Simulation summary

[PBEsol] δ-hafnium mononitride, (001)-plane biaxial strain: -1.2%: volume = 11 Å³ per atom [measured: unstrained HfN (Fm-3m): volume = 11.53 Å³/atom (diffraction)]
[PBE] VNb₂CN₂ in No. 71 (remark: doubtful): volume = 10 Å³ per atom